First-principles data

Crystal & Symmetry & Case & Functional & Remark & Result & experimental value \\
\hline
Lu$_8$Te & P-62m, No. 189 & uniaxially strained by -3% along [11-20] & r2SCAN meta-GGA & - & electronic density of states near the Fermi level (within about 0.2 eV) 0.837 states/eV per atom; elastic strain energy 7.289 meV/atom; σ (uniaxial, tension positive) -2.769 GPa & - \\
MoVS$_4$ & P-6m2, No. 187 & uniaxially strained by +1% along [1-100] & PBE+D3(BJ) & - & average volume per atom 17 Å^3/atom & - \\
ordered Mg$_{0.5}$Zn$_{0.5}$O & R3m, No. 160 & - & DFT (PBE) & - & average volume per atom 12 Å^3/atom & - \\
ordered GeSe$_{0.5}$Te$_{0.5}$ & R-3m, No. 166 & - & DFT (PBE) & - & average volume per atom 25 Å^3/atom & - \\
ordered Zr$_{0.25}$Hf$_{0.75}$O$_2$ & C222, No. 21 & biaxially strained by -1% in the (010) plane & DFT (PBEsol) & - & average volume per atom 14 Å^3/atom & - \\
AuCuSnBi & P3m1, No. 156 & - & DFT (PBEsol) & doubtful & mean carrier speed at the Fermi energy 7.897 10⁵ m/s & - \\
Ti$_4$AlSi$_3$ & I4/mmm, No. 139 & - & DFT (PBEsol) & - & average volume per atom 14 Å^3/atom & - \\
HgZnS2 & P2 & -1.2% uniaxial strain along [001] & DFT (PBEsol) & - & average volume per atom 20 Å^3/atom & - \\
ordered Ga$_{0.75}$Al$_{0.25}$P$_{0.75}$Sb$_{0.25}$ & P3m1, No. 156 & biaxially strained by -3% in the (10-10) plane & DFT (PBEsol) & - & lattice parameter c 12.71 Å; density 4.388 g/cm3; average nearest-neighbour interatomic distance 2.355 Å; minimum first-shell distance around Sb 2.529 Å; d$_{max}$ from Sb to its first coordination shell 2.577 Å; lattice strain Δd/d$_0$ of the (10-10) planes 2.159 % & - \\
RuGe & Pm-3m & - & HSE03 & - & computed bandgap energy 0.0 eV & RuGe (B20 cubic, P213): band gap = 0.15 eV (ceramic, electrical resistivity) \\
BaPbTi2O6 & Pmm2 & +1% uniaxial strain along [001] & DFT (PBEsol) & doubtful & hole effective mass m$_h$* harmonically averaged over directions 0.886 m0 & - \\
YGaAl$_2$N$_4$ & P3m1, No. 156 & uniaxially strained by -2% along [0001] & DFT (PBE) & - & static relative permittivity 11 & - \\
CsCl-type RuSi & Pm-3m & +3% biaxial strain in the (110) plane & vdW-DF-C09 & - & average volume per atom 13 Å^3/atom & - \\
VOS & Pmn2$_1$, No. 31 & - & DFT (PBEsol) & - & density 4.177 g/cm3; average nearest-neighbour interatomic distance 1.970 Å; lattice parameter a 2.951 Å; lattice constant b 5.373 Å; lattice parameter c 4.965 Å; mean distance between the vanadium site and the 6 closest atoms 2.142 Å & - \\
AsTe & Fm-3m, No. 225 & biaxially strained by -1% in the (111) plane & PET-OMat-S (machine-learned potential) & - & elastic strain energy 0.866 meV/atom; average in-plane stress (tensile positive) -0.490 GPa & - \\
SnPbS$_2$ & P4/mmm, No. 123 & - & DFT (PBEsol) & - & ΔE$_f$ -0.5 eV atom⁻¹ & - \\
antifluorite dipotassium hexachloroplatinate & - & - & TPSS & - & m$_e$* 0.84 m0 & - \\
Pt & Fm-3m, No. 225 & - & PET-OMat-S (machine-learned potential) & - & G$_H$ 46.08 GPa; E$_{Hill}$ 130.2 GPa; C$_{11}$ 277.2 GPa; C$_{12}$ 237.2 GPa; C$_{44}$ 79.70 GPa & shear modulus = 61 GPa (polycrystal, 291 K, pure, cast), Young's modulus = 170 GPa (fcc, 293 K), C11 = 346.7 GPa (fcc, 298 K), C12 = 245.8 GPa (single crystal, 300 K, inelastic X-ray scattering), C44 = 76.5 GPa (single crystal, 300 K) \\
ordered ScSbSe$_{0.5}$S$_{0.5}$Te$_2$ & Imm2, No. 44 & - & PET-OMat-S (machine-learned potential) & - & average volume per atom 29 Å^3/atom & - \\
theta-Ni$_2$Si & P6$_3$/mmc, No. 194 & - & DFT-LDA & doubtful: it includes the strain energy of another functional's geometry & ΔE$_f$ -0.6 eV atom⁻¹ & Ni2Si (δ, orthorhombic, Pnma): formation enthalpy = -33.6 kcal/mol, or -0.486 eV/atom \\
AgIn & P4/mmm & - & DFT (PBE) & - & average volume per atom 21 Å^3/atom & - \\
ordered Ba$_{0.5}$Sr$_{0.5}$ZrO$_3$ & Amm2, No. 38 & - & DFT (PBEsol) & - & average volume per atom 14 Å^3/atom & - \\
ScGaAlN$_3$ & P3m1, No. 156 & - & MACE-MPA-0 (machine-learned potential) & - & G$_H$ 113.2 GPa; E$_{Hill}$ 290.9 GPa; C$_{11}$ 428.3 GPa; C$_{12}$ 150.0 GPa; C$_{13}$ 100.7 GPa; C$_{33}$ 466.8 GPa & - \\
TiTaSi2 & R-3m & - & DFT (PBEsol) & - & electronic density of states near the Fermi level (within about 0.2 eV) 0.605 states/eV per atom; mean carrier speed at the Fermi energy 4.073 10⁵ m/s; directionally averaged bare plasma frequency 4.430 eV; in-plane Drude plasma frequency 4.583 eV; bare c-axis plasma frequency ω$_p$,c 4.107 eV; orientation-averaged ρλ product 11.81 10⁻¹⁶ Ω m² & - \\